UIr2Si2 (P4/nmm): theory against experiment

Band gap. Calculations give 0.00 eV with DFT (PBE) and 0.00 eV with r2SCAN meta-GGA. Measurements give 0 eV (CaBe2Ge2 type, a metal, no gap).

Volume. Calculations give 16.72 Å³/atom with DFT (PBE) and 16.76 Å³/atom with r2SCAN meta-GGA. In the lab it is 16.25 Å³/atom (diffraction).